Calculated properties

LaLu5Sc2O12 in Cm
functional: MACE-MPA-0+D3(BJ) (machine-learned potential)
Debye temperature Θ_D from the average sound velocity: 377.3 K

La2CoNi(11-20) surface in R3m, 6.0 Å thick film
functional: DFT-PBE
remark: doubtful: the cell's symmetry or starting geometry may have kept it from a lower structure
near-Fermi-level density of states (DOS, window half-width ≈ 0.2 eV): 1.091 states/eV per atom

TiWO5(100) surface in Pmn21, 9.4 Å thick film
functional: DFT (r2SCAN)
ionization energy: 6.84 eV

zinc germanium dinitride in P3m1, neutral antisite Zn on the Ge sublattice, 36-atom supercell
functional: DFT-PBEsol
remark: doubtful
cell spin magnetic moment: 0.115 μB
maximum spin magnetic moment on a single atom: 0.024 μB

Al6As5Sb in P3m1
functional: DFT (r2SCAN)
remark: doubtful: it includes the strain energy of another functional's geometry
formation energy from the elements: -0.54 eV/atom

lithium gallium oxide in Pna21
functional: DFT-PBEsol
formation energy from the elements: -2.08 eV/atom

tetragonal tin monophosphide(100) surface, 9.5 Å thick film
functional: PW91
near-Fermi-level density of states (DOS, window half-width ≈ 0.2 eV): 0.628 states/eV per atom

In2AlPAs2 in P3m1
functional: revPBE
harmonic mean of the directional hole effective masses: 0.103 m₀

zinc-blende mercuric selenide in F-43m
functional: DFT-PBE
V/N: 30.7 Å³/atom
experiment: volume = 28.15 Å³/atom (diffraction)

YSc2InN4 in Pmmm, O at the N position (next to 2 In, 2 Sc and 2 Y), 1 of 16 replaced
functional: SevenNet-0 (machine-learned potential)
energy of substitution: -2.60 eV

GaAlN2 in Pmn21, (100) surface, 9.5 Å film
functional: GLLB-SC
computed direct band gap: 4.376 eV

TiCoSi in Pnma, (001) surface, 3.4 Å film
functional: DFT-PBE
workfunction: 3.90 eV

Ti5Ga4 in P63/mcm
functional: DFT (r2SCAN)
near-Fermi-level density of states (DOS, window half-width ≈ 0.4 eV): 0.987 states/eV per atom

zirconium mononitride(10-10) surface in P63/mmc, 11.1 Å thick film
functional: DFT-PBE
γ_surf: 2.04 J/m^2

wurtzite magnesia(10-10) surface in P63mc, 14.3 Å thick film
functional: r²SCAN+D3(BJ)
ionization energy: 5.67 eV
experiment: MgO (Fm-3m): ionisation energy = 6.7 eV (MIES)

Eu2Cl3F in Pn-3m
functional: DFT-PBEsol
net spin moment: 2.33 Bohr magnetons per atom

ordered CoSi0.25Ge0.75 in R3, Sb at the Si position, 1 of 4 replaced
functional: DFT-PBE
energy of substitution: 1.77 eV

t-tellurium(10-11) surface, 18.9 Å thick film
functional: DFT-PBEsol
remark: doubtful: the cells may differ in a second way, such as a distortion that only some of them made, so their differences needn't come from the stated change
workfunction: 4.72 eV
experiment: Te (P3121): work function = 4.8 eV (approximate value)

B2 PdMn
functional: DFT-PBE
near-Fermi-level density of states (DOS, window half-width ≈ 0.4 eV): 0.555 states/eV per atom
near-E_F spin polarization: -44.66 %
maximum spin magnetic moment on a single atom: 3.843 μB
experiment: PdMn (CuAuI type, P4/mmm): ordered moment = 4.4 μB (for Mn, 298 K, neutron diffraction)

PtFeCo6 in Fm-3m
functional: revPBE
net spin moment: 1.61 Bohr magnetons per atom

alpha-lithium metaaluminate(11-20) surface, 5.6 Å thick film
functional: DFT (r2SCAN)
γ_surf: 2.20 J/m^2

Cd in Fm-3m
functional: DFT-PBE
bulk modulus B_0: 48 GPa
experiment: Cd (hcp, P63/mmc): bulk modulus = 46.7 GPa

Ba4ZnCd3O4Se4 in Pm
functional: PW91
conduction-band effective mass: 0.28 m₀

PtZnGa2Al2(010) surface in R3m, 6.3 Å thick film
functional: PW91
near-Fermi-level density of states (DOS, window half-width ≈ 0.2 eV): 0.469 states/eV per atom